DFT results

Formula  Symmetry  System  Functional  Remark  Result  experimental value
orthorhombic manganese(II) oxide  Cmc2_1  -  PBEsol+DMFT  -  theoretical electronic band gap 2.19 eV  MnO (Fm-3m): band gap 3.9 eV
rhombohedral Ge1 In2 S1  R-3m  -  HSE06 hybrid DFT  -  density of states N(E) averaged over approximately EF ± 0.2 eV 0.346 states/eV per atom; average vF 9.281 10⁵ m/s  -
CuAu-ordered GaAlAs2  P-4m2  -  B1WC  doubtful: it includes the strain energy of another functional's geometry  energy per atom referenced to the R3m structure 2.01 meV/atom  -
tetragonal ordered Fe3Al0.5Ga0.5Si2  I4/mmm  uniaxial [001] strain of +3%, laterally clamped  PET-MAD-S 1.6 (machine-learned potential)  -  lowest zone-centre optic mode frequency (negative when imaginary) 154.6 cm^-1  -
orthorhombic Al3 Pt1 Zr2  Cmmm  -  TM  -  formation energy -0.65 eV per atom  -
cubic Hf1 Mo1 Ta1 W1  F-43m  -  r2SCAN meta-GGA  -  V/N 17.4 Å³ per atom  -
rhombohedral Mg4 O3 Te5  R3  -  SCAN  doubtful: it includes the strain energy of another functional's geometry  enthalpy of mixing ΔH_mix from the Pa-3 end members MgO2 and MgTe2 102.7 meV/atom  -
ScIn3Te6  R3  -  r2SCAN meta-GGA  -  formation energy -0.60 eV per atom  -
hexagonal B4 Ta1 V1  P6/mmm  -  DFT (PBEsol)  -  formation energy -0.75 eV per atom  -
orthorhombic ordered Ga0.75Al0.25As  Amm2  -  SOGGA11  -  theoretical electronic band gap 0.88 eV  Ga0.75Al0.25As (alloy, F-43m): band gap 1.81 eV (film, 300 K, direct, reflectivity)
C40 TaSi2  P6422  -  HSE06 hybrid DFT  -  lowest zone-centre optic mode frequency (negative when imaginary) 111.0 cm^-1  -
CuAu-ordered copper indium sulfide  P-4m2  -  DFT (PBEsol)  -  bulk modulus K 76 GPa  CuInS2 (I-42d): bulk modulus 75 GPa
BaPbBO3Br  P3  +1.2% biaxial strain in the (0001) plane  r²SCAN-L  -  theoretical electronic band gap 4.10 eV  -
MgTiF6  Fm-3m  -  mBEEF  -  V/N 14.2 Å³ per atom  -
trigonal Ca2 Se3 Sn1  P-3m1  -  DFT (PBEsol)  -  elastic stiffness coefficient c13 38.82 GPa; elastic stiffness coefficient c33 86.79 GPa; elastic stiffness coefficient c44 43.81 GPa; Hill-averaged Poisson ratio 0.251; polycrystalline longitudinal sound velocity 4.521 km/s; polycrystalline transverse sound velocity 2.608 km/s  -
tetragonal S5 Sr4 Zn1  I4/mmm  -  HSE06 hybrid DFT  -  V/N 25.6 Å³ per atom  -